1. titanium tin oxide (Ti3SnO8) (No. 71): r²SCAN0 calculated band gap 4.53 eV
2. SrMg4Ag2 (P42/mnm), (001) surface, 9.1 Å film: SCAN+rVV10 (remark: doubtful: it includes the strain energy of another functional's geometry) surface energy 0.92 J/m2
3. calcium iron nickel silicide (CaFeNiSi2) (No. 119), (100) face, t_film = 7.7 Å: r2SCAN meta-GGA magnetic moment 0.44 μB/atom
4. TiPd3 intermetallic (No. 139): vdW-DF-cx density of states within about 0.4 eV of the Fermi level 0.662 states/eV per atom
5. Sc4C2F3 (No. 164), two-dimensional (2D) nanosheet, 1 monolayer: r²SCAN+D3(BJ) work function 3.68 eV
6. Ti2GeO6 (C2/c), (010) surface, 12.3 Å film: SG4 (remark: doubtful: it includes the strain energy of another functional's geometry) surface energy 1.42 J/m2
7. Ti3MnRh2 intermetallic (No. 123), substitutional Mo on the Ti site (14-fold site), on 1 of 12 sublattice sites: HSE06 hybrid DFT substitution energy 1.91 eV
8. Mg2Rh2Al intermetallic (No. 127), substitutional Pb on the Mg site, on 1 of 12 sublattice sites: SOGGA density of states within about 0.4 eV of the Fermi level 0.317 states/eV per atom
9. tetragonal BiOBr, neutral missing O atom, periodic cell with 24 atoms: GW (G₀W₀@r²SCAN) calculated widest gap near the Fermi level 2.504 eV, calculated gap between filled and empty levels 2.504 eV [measured: undoped BiOBr (P4/nmm): band gap = 2.92 eV (experimental value quoted from Springer Materials)]
10. Cu3TaS3Te (No. 160): r2SCAN meta-GGA lattice constant a 8.073 Å, lattice constant c 9.369 Å
11. montroydite (HgO) (No. 62): r²SCAN+D3(BJ) calculated band gap 1.37 eV [measured: band gap = 2.21 eV (300 K)]
12. Ti2Co3Al (Cmmm), (100) surface, 8.2 Å film: r2SCAN meta-GGA (remark: doubtful) calculated band gap 0.00 eV
13. Ti2NbRu6Al3 (P-3m1): DFT (PBEsol) lowest optical phonon at the zone centre (negative if imaginary) 103.0 cm⁻¹
14. Sr2PtZn intermetallic (No. 11): BEEF-vdW (remark: doubtful: it includes the strain energy of another functional's geometry) formation energy -0.62 eV/atom
15. Co7Ga3 intermetallic (No. 12): DFT (PBEsol) density of states within about 0.2 eV of the Fermi level 0.993 states/eV per atom, spin polarisation near the Fermi level -47.22 %, largest spin moment on one atom 1.670 μB
16. Ag2CuAl2 (Imm2), neutral Cu-on-Ag antisite (next to 6 Ag, 2 Al and 4 Cu), 35-atom cell, from the pure elements: HSE06 hybrid DFT (remark: doubtful: it includes the strain energy of another functional's geometry) formation energy 0.05 eV
17. MnFe7 (I4/mmm), (100) surface, 9.9 Å film: HISS density of states within about 0.2 eV of the Fermi level 0.208 states/eV per atom, spin polarisation near the Fermi level -3.97 %, largest spin moment on one atom 4.061 μB
18. sodium niobium fluoride (Na2NbF6) (No. 136), substitutional Sn on the Nb site, on 1 of 4 sublattice sites: r²SCAN+D3(BJ)-ATM substitution energy 1.75 eV
19. InSbTe3 (Pnma), sheet, 2 layers: rVV10 calculated band gap 0.48 eV
20. Ni3In intermetallic (No. 194): r2SCAN meta-GGA (remark: doubtful: the average over energy may be far from the value at the Fermi level itself, and can even change the other way) spin polarisation near the Fermi level -40.38 %
21. scandium tantalum oxide (ScTaO4) (No. 65): B3LYP calculated band gap 4.49 eV
22. SrNi2Mg3 intermetallic (No. 191): r²SCAN-L volume 20.4 Å³/atom
23. Sc2CrC2 (C2/m), (001) surface, 22.0 Å film: MACE-MPA-0 (machine-learned potential) surface energy 2.10 J/m2
24. wolframite-type MgWO4 (P2/c), Sr substituting for Mg, 25% Sr: LAK calculated widest gap near the Fermi level 3.942 eV, calculated gap between filled and empty levels 3.942 eV [measured: undoped MgWO4 (P2/c): band gap = 4.95 eV (77 K, excitation threshold of thermally stimulated luminescence)]
25. Ca6AuAg intermetallic (No. 139): r2SCAN meta-GGA density of states within about 0.2 eV of the Fermi level 0.891 states/eV per atom
26. NbNi2Zn3 intermetallic (No. 123), substitutional Mn on the Ni site, on 1 of 8 sublattice sites: r2SCAN meta-GGA lattice constant a 2.880 Å, lattice constant c 9.555 Å, mean distance from the doped site to its 8 nearest neighbours 2.563 Å, change in volume per atom 1.604 %
27. FeRh4 intermetallic (No. 139), substitutional Os on the Fe site, on 1 of 5 sublattice sites: PBEsol+DMFT (remark: not the ground state) largest lasting moment of a d shell in the paramagnet 2.151 μB, largest instantaneous moment of a d shell 2.600 μB
28. LaNb2Al4 (I4/mmm): HSE03 calculated band gap 0.00 eV
29. low-temperature orthorhombic La2CuO4: PBEsol+DMFT largest lasting moment of a d shell in the paramagnet 0.793 μB, largest instantaneous moment of a d shell 0.919 μB
30. palladium selenide (Pd3Se4) (No. 166), substitutional S on the Se site (site 1 of 2), on 1 of 16 sublattice sites: rev-vdW-DF2 (remark: doubtful: it includes the strain energy of another functional's geometry) substitution energy -0.11 eV
31. copper hafnium selenide (Cu2HfSe3) (No. 2), substitutional I on the Se site (next to 3 Cu and 3 Hf), on 1 of 12 sublattice sites: r2SCAN meta-GGA substitution energy 1.79 eV
32. rhombohedral BaCN2, substitutional B on the C site, on 1 of 12 sublattice sites: AM05 net spin moment of the cell 1 μB, largest spin moment on one atom 0.182 μB